compound & symmetry & case & functional & result & experiment \\
\hline
monoclinic TaVO$_5$ & Pm & - & PBEsol & V/N 12.3 Å^3/atom & TaVO5 (Pnma): volume = 16.19 Å³/atom (diffraction) \\
trigonal Al$_4$Se$_3$S & P3m1 & (0001) biaxial strain, ε = -1.5% & LDA & computed VBM–CBM gap 1.23 eV & - \\
tetragonal V$_{10}$RuPd$_4$ & P4$_2$/mnm & - & PBE & maximum local spin moment 0.000 Bohr magnetons & - \\
hexagonal platinum(IV) sulfide (PtS$_2$) & P6$_3$mc & - & PBE+D3(BJ) & lowest ω$_{opt}$(Γ) (< 0 if imaginary) 31.63 cm^-1 & - \\
WTi3N4 & P-3m1 & - & PET-MAD-S 1.6 (machine-learned potential) & ΔE$_f$ -1.40 eV/atom & - \\
tetragonal Ga$_2$SbPAs$_2$ & I$\bar{4}$m2 & fixed Ga$_2$AlPAs$_2$ cell & PBEsol & average nearest-neighbor distance 2.370 Å; average distance from the Sb site to its 4 nearest neighbors 2.652 Å & - \\
Sn$_2$SSe & - & two-dimensional crystal & MS2 & VBM depth below vacuum 4.56 eV & - \\
orthorhombic ZnCdSeTe & Pmm2 & under uniaxial strain of +1% in the [010] direction & PBEsol & longest Se bond length in the first coordination shell 2.643 Å; ⟨ε$_⊥$⟩ -0.323 % & - \\